LiAuI<sub>3</sub>Cl (space group Pc, no. 7), no spin by r²SCAN+rVV10 -> calculated band gap 0.72 eV
Th2N2Te (space group I4/mmm) by optB86b-vdW -> volume per atom 21.8 Å^3/atom [experiment: volume = 21.81 Å³/atom (diffraction)]
RbAuI<sub>3</sub> (space group C2/m, no. 12) by HSEsol -> volume per atom 40.3 Å^3/atom [experiment: volume = 40.85 Å³/atom (295 K, diffraction)]
PmSI (space group Pmmn, no. 59) by DFT-HSE06 (remark: 4f levels left out) -> calculated smallest direct band-gap energy E<sub>g</sub>,dir 3.50 eV
Cu<sub>3</sub>Mn<sub>2</sub>O<sub>3</sub>F<sub>3</sub> (space group P1, no. 1) by DFT-r2SCAN -> formation energy from the elements -1.61 eV per atom
OsBeSi (space group P4/nmm) by DFT-r2SCAN -> magnetization M 0.00 μ_B/atom
BaHgO<sub>2</sub> (space group R-3m, no. 166) by DFT-HSE06 -> calculated smallest direct band-gap energy E<sub>g</sub>,dir 4.03 eV, ρ 6.42 g/cm³, energy relative to competing phases -226 meV/atom
2H-WSe<sub>2</sub> by r²SCAN+D4 -> exfoliation energy per unit area 20.5 meV/Å^2, ionisation energy of a free-standing layer 5.32 eV, net magnetic moment per unit area of a freestanding monolayer 0 μB per nm², calculated offset of the lowest direct gap above the band gap E<sub>g</sub> in a free-standing single layer 0.00 eV, calculated band gap shift of the free-standing single layer relative to the bulk 0.52 eV
CoZnAl2 (space group P4/mmm) by DFT-r2SCAN -> maximum atomic magnetic moment μ<sub>max</sub> 0.93 Bohr magnetons, magnetisation μ<sub>0M</sub> 0.00 T, magnitude of the spin polarisation of the Fermi-level density of states 0.0 %, FM stabilisation energy against the most favourable competing order -19 meV per magnetic atom
rock salt CaSe by DFT-r2SCAN -> ε<sub>∞</sub> (r2SCAN) 5.11 [experiment: electronic permittivity = 5.1 (rock-salt)]
WSeBr<sub>4</sub> (space group P-1, no. 2) by r²SCAN+rVV10 -> volume per atom 29.9 Å^3/atom
Cu<sub>3</sub>PtO<sub>4</sub> (space group P2/c, no. 13) by DFT-r2SCAN -> ρ 8.26 g/cm³, energy relative to competing phases -2 meV/atom, E<sub>coh</sub> 4.31 eV per atom
MgFe<sub>2</sub>Se<sub>4</sub> (space group I-4, no. 82) by r²SCAN+rVV10 -> formation energy from the elements -0.61 eV per atom
Sc<sub>2</sub>PtHgSn<sub>2</sub> (space group R3m, no. 160) by DFT-HSE06 -> calculated smallest direct band-gap energy E<sub>g</sub>,dir 1.34 eV, ρ 8.77 g/cm³, energy relative to competing phases -55 meV/atom
LiIrB (space group Pnma, no. 62) by DFT-r2SCAN -> volume per atom 11.2 Å^3/atom [experiment: LiIrB (Fddd): volume = 12.21 Å³/atom (diffraction)]
TbNiSb (space group P6<sub>3</sub>/mmc, no. 194) by DFT-r2SCAN (remark: 4f moments left out) -> magnetization M 0.00 μ_B/atom
RbMoO<sub>2</sub> (space group R-3m, no. 166) by r²SCAN+U -> formation energy from the elements -1.84 eV per atom
filled ice Ic (H<sub>2</sub>·H<sub>2</sub>O) (space group P4<sub>1</sub>2<sub>1</sub>2, no. 92) by DFT-r2SCAN -> ρ 0.92 g/cm³, energy relative to competing phases 9 meV/atom, E<sub>coh</sub> 3.05 eV per atom
CoPd<sub>3</sub>Al<sub>6</sub> (space group P3m1, no. 156) by DFT-r2SCAN -> ρ 5.88 g/cm³, energy relative to competing phases 38 meV/atom, E<sub>coh</sub> 4.54 eV per atom, density of states at the Fermi level 0.31 per eV per atom
KPaOF<sub>4</sub> (space group P-1, no. 2) by DFT-r2SCAN -> formation energy from the elements -3.78 eV per atom
Li3Mn2SnP (space group P4mm) by DFT-r2SCAN -> volume per atom 16.9 Å^3/atom
TlOsO<sub>3</sub> (space group R-3, no. 148) by vdW-DF-cx -> ρ 9.00 g/cm³, energy relative to competing phases 46 meV/atom
Zn2Cr3O8 (space group R-3m) by r²SCAN+U (remark: the magnetic order is undecided) -> magnetization M 0.00 μ_B/atom
Ca(BH<sub>4</sub>)<sub>2</sub> (space group Cm, no. 8) by DFT-r2SCAN -> formation energy from the elements -0.38 eV per atom